Benchmark for Ba3TiS5 (I4/mcm)

Volume: calculated: DFT (r2SCAN) 27.88 Å³/atom; r2SCAN+rVV10 27.32 Å³/atom; DFT (PBE) 28.06 Å³/atom | lab: 27.40 Å³/atom (diffraction)